- HfZr2 in P6/mmm, -0.5% isotropic strain within the (0001) plane: HSE03 volume 22.5 Å³ per atom
- CaO2 (calcium peroxide) in Immm, -0.75% isotropic strain within the (100) plane: SCAN volume 12.6 Å³ per atom
- Ti4NiCu in P4/mmm: vdW-DF3-opt2 volume 14.7 Å³ per atom
- Pd3In in Pm-3m, [110] axis strained uniaxially by -0.8%: SevenNet-0 (machine-learned potential) volume 16.5 Å³ per atom
- Ti6VMoC4 in R3m: SevenNet-l3i5 (machine-learned potential) volume 12.8 Å³ per atom
- Ta2NbSiC4 in P3m1: DFT (PBEsol) volume 13.0 Å³ per atom
- ordered AlAs0.5Sb0.5 in P-4m2: DFT-LDA volume 25.2 Å³ per atom
- ordered Sr0.5Ca0.5ZnCl4 in I-4: SOGGA volume 23.5 Å³ per atom
- HgBeC4N4S4 in I-4: DFT (PBEsol) (remark: doubtful: two programs disagree under PBEsol) volume 19.5 Å³ per atom
- SrZn2Ge2 in P-3m1: DFT (PBEsol) volume 22.1 Å³ per atom
- InAlO3 in R3c: PET-OMAD-S (machine-learned potential) volume 10.2 Å³ per atom
- tetradymite (Bi2Te2S) in R-3m, [11-20] axis strained uniaxially by -3%: rVV10 volume 32.4 Å³ per atom [experimental value: unstrained Bi2Te2S (R-3m): volume 32.48 Å³/atom (diffraction)]
- CaCu2SiS4 in I-42m, [100] axis strained uniaxially by -0.8%: DFT-LDA volume 18.7 Å³ per atom
- Cs2MnF5 in P4/mmm: HISS volume 22.0 Å³ per atom
- NaSbS2 (sodium antimony disulfide) in C2/c: PET-MAD-S 1.6 (machine-learned potential) volume 24.2 Å³ per atom [experimental value: NaSbS2 (P-1): volume 23.95 Å³/atom (diffraction)]
- ordered Ga0.4Al0.6P0.8As0.2 in Imm2, +2.4% isotropic strain within the (010) plane: DFT-LDA volume 21.1 Å³ per atom
- TiIrAl in P-62m: HSE06 hybrid DFT volume 15.0 Å³ per atom
- Rb2LiRhBr6 in P-3m1: r2SCAN meta-GGA volume 30.3 Å³ per atom
- CdZn2Te3 in Cc: DFT-LDA volume 29.5 Å³ per atom
- Lu2InSn3O6 in C2/m, -3% isotropic strain within the (010) plane: DFT (PBEsol) volume 15.7 Å³ per atom
- VNb2CN2 in I4/mmm: DFT (PBEsol) volume 10.1 Å³ per atom
- Au4Si in I-42m, [110] axis strained uniaxially by -3%: PET-OMat-S (machine-learned potential) volume 18.4 Å³ per atom
- Na2ScMnSe4 in P2/m: HSE06 hybrid DFT volume 22.5 Å³ per atom
- Nb3C2As in P63/mmc: r2SCAN+D3(BJ) volume 13.1 Å³ per atom
- NaLuPo2 in R-3m, [11-20] axis strained uniaxially by +0.8%: vdW-DF-C09 volume 32.1 Å³ per atom
- Bi2GeO5 in Cmc21, +2% isotropic strain within the (001) plane: r2SCAN+rVV10 volume 14.8 Å³ per atom [experimental value: unstrained Bi2GeO5 (Cmc21): volume 14.46 Å³/atom (diffraction)]
- black phosphorus in Cmce: DFT-LDA volume 17.7 Å³ per atom [experimental value: volume 19.03 Å³/atom (293 K, diffraction)]
- HfFeIrIn in F-43m, -1.2% biaxial strain in the (110) plane: r2SCAN meta-GGA volume 15.7 Å³ per atom
- ScInSe2O6F2 in Pm: SevenNet-0 (machine-learned potential) volume 15.2 Å³ per atom
- Pd2PtIn3 in P-3m1: PET-OMAD-S (machine-learned potential) volume 17.2 Å³ per atom
- SrAl2PtPb in Fmm2: r2SCAN meta-GGA volume 22.9 Å³ per atom
- Al2Ge2O7 in C2/m: HSE06 hybrid DFT volume 10.7 Å³ per atom [experimental value: Al2Ge2O7 (C2/c): volume 11.39 Å³/atom (diffraction)]